crystal, symmetry, case, functional, remark, result, experiment
Y₄In₂O, I4/mmm, -, HSE12, -, volume per atom 25.2 Å3/atom, -
K₂PdF₃Cl, Amm2, -, DFT (PBEsol), -, static k value 5.6, -
Rb₄HICl₂, Cmmm, -, RS-DDH, -, computed electronic band gap 6.60 eV, -
beryllium selenide (BeSe), P4/nmm, "uniaxial strain ∥ [100]: +1%, transverse dimensions constant", HISS, -, computed electronic band gap 3.91 eV, "unstrained BeSe (adamantine, F-43m): band gap = 4.3 eV (300 K)"
Hg₃GeO₄, P1, -, DFT (LDA), doubtful: it includes the strain energy of another functional's geometry, ΔHf -0.93 eV per atom, -
Sn2Pb3S3Se2, R-3m, -, DFT (r2SCAN), -, volume per atom 26.9 Å3/atom, -
Sc₄YAl₃N₈, R3m, -, PET-MAD-S 1.6 (machine-learned potential), -, lowest zone-centre optic mode frequency (negative when imaginary) 79.49 cm⁻¹; isotropic average of the lattice thermal conductivity tensor at 300 K 8.353 W/(m·K); phonon thermal conductivity κph in the plane normal to c at 300 K 8.478 W/(m·K); lattice thermal conductivity κL along c at 300 K 8.103 W/(m·K); orientation-averaged phonon thermal conductivity at 300 K for isotopically pure material 8.354 W/(m·K), -
Al4P3Bi, R3m, -, PET-MAD-S 1.6 (machine-learned potential), -, bulk modulus 69 GPa, -
scheelite-type YVO4, I41/a, -, PET-OMAD-S (machine-learned potential), -, volume per atom 11.6 Å3/atom, YVO4 (I41/amd): volume = 13.28 Å³/atom (diffraction)
hafnium digermanide (HfGe₂), Cmcm, "uniaxial strain ∥ [001]: +2%, transverse dimensions constant", DFT (PBEsol), without LO-TO splitting, highest Γ-point phonon frequency 227 cm⁻¹, -
AgCuSc₂S₄, I4̄2m, -, DFT (r2SCAN), -, conduction-band effective mass 1.51 m₀, -
inverse Heusler Mn2RuSn, F-43m, -, WC, -, total magnetic moment per atom 1.83 μ_B/atom, -